DFT results

* Al2NP in P3m1, #156: PBEsol cell volume per atom 14.9 Å³/atom
* ordered Ge0.5Si0.5O2 in I-4, #82: r2SCAN cell volume per atom 15.3 Å³/atom
* IrWO6 in P4/mmm, #123, -2.4% uniaxial strain along [001]: PBEsol cell volume per atom 13.2 Å³/atom
* NiPdGe2 in Pmn21, #31: PBE cell volume per atom 15.2 Å³/atom
* HfSi3O8 in P3m1, #156: r2SCAN cell volume per atom 19.6 Å³/atom
* CoCuSr4N4 in C2/m, #12: r2SCAN cell volume per atom 18.2 Å³/atom
* Ga2InAs3 in Imm2, #44, +1% biaxial strain in the (010) plane: PBE cell volume per atom 26.1 Å³/atom
* ScB12 in Fm-3m, #225, -0.75% biaxial strain in the (110) plane: LAK cell volume per atom 7.7 Å³/atom [experiment: unstrained ScB12 (Fm-3m): volume 7.80 Å³/atom (diffraction)]
* TaWCo6 in P-6m2, -0.75% biaxial strain in the (0001) plane: MACE-MPA-0 (machine-learned potential) cell volume per atom 11.8 Å³/atom
* Ag: GFN1-xTB (tight binding) cell volume per atom 18.9 Å³/atom [experiment: volume 17.05 Å³/atom (293 K, diffraction)]
* rutile TiO2: PET-OMAD-S (machine-learned potential) cell volume per atom 10.3 Å³/atom [experiment: volume 10.41 Å³/atom (diffraction)]
* SnO2 in P3221, #154: MACE-MPA-0 (machine-learned potential) cell volume per atom 19.4 Å³/atom [experiment: SnO2 (P42/mnm): volume 11.91 Å³/atom (diffraction)]
* Ta2O5 in Pmmn: LDA (remark: doubtful) cell volume per atom 13.4 Å³/atom [experiment: Ta2O5 (Pmmm): volume 12.73 Å³/atom (diffraction)]
* ordered Ta0.5Nb1.5Se3 in Pm, #6: PET-OMat-S (machine-learned potential) cell volume per atom 20.8 Å³/atom
* Ta2LiKO6 in R3, #146: PBEsol cell volume per atom 12.3 Å³/atom
* cubic LaH3, -0.5% uniaxial strain along [110]: MACE-MPA-0 (machine-learned potential) cell volume per atom 10.8 Å³/atom
* ZnPd5Se in P4/mmm, #123: PBEsol cell volume per atom 15.2 Å³/atom
* ReTiS2Te2 in P-6m2, #187: PBE+D3(BJ) cell volume per atom 20.0 Å³/atom
* TiSrO3 in P4mm, #99, at 20 GPa: LAK cell volume per atom 11.2 Å³/atom [experiment: TiSrO3 (Pm-3m) at ambient pressure: volume 11.85 Å³/atom (diffraction)]
* zinc-blende AlP: PBEsol cell volume per atom 20.5 Å³/atom
* C15 Al2Ca: PBE cell volume per atom 21.4 Å³/atom [experiment: volume 21.49 Å³/atom (diffraction)]
* Bi2In3Ag3 in Pm, #6, -1% biaxial strain in the (001) plane: PBEsol cell volume per atom 23.7 Å³/atom
* Co8IrTa2Zr in Cm, #8: PET-OMat-S (machine-learned potential) cell volume per atom 12.7 Å³/atom
* scheelite-type MoSrO4 in I41/a, #88: r2SCAN+rVV10 cell volume per atom 14.4 Å³/atom [experiment: volume 14.64 Å³/atom (298 K, diffraction)]
* rock-salt PbTe in Fm-3m, at 3 GPa: PBEsol cell volume per atom 31.6 Å³/atom [experiment: PbTe (Fm-3m) at ambient pressure: volume 29.18 Å³/atom (diffraction)]
* GeSi2O6 in C2, #5, +1% uniaxial strain along [010]: PBE cell volume per atom 13.8 Å³/atom
* In2Ga2Sr in Imm2, #44: SevenNet-l3i5 (machine-learned potential) cell volume per atom 25.9 Å³/atom
* SnFeBa2O6 in P4/mmm, #123: PBE cell volume per atom 13.8 Å³/atom
* ordered PtGe0.5Si0.5 in P4/mmm, #123, at 8 GPa: PBE cell volume per atom 15.0 Å³/atom
* Ca3SiO in Pm-3m: PBE cell volume per atom 21.0 Å³/atom [experiment: Ca3SiO (Pnma): volume 20.98 Å³/atom (diffraction)]
* VO2 in Fm-3m, #225, at 6 GPa: LAK cell volume per atom 8.8 Å³/atom [experiment: VO2 (P21/c) at ambient pressure: volume 9.84 Å³/atom (diffraction)]
* AlCu2Ag in Imm2, #44, -1.6% uniaxial strain along [001]: EAM (force field) cell volume per atom 14.7 Å³/atom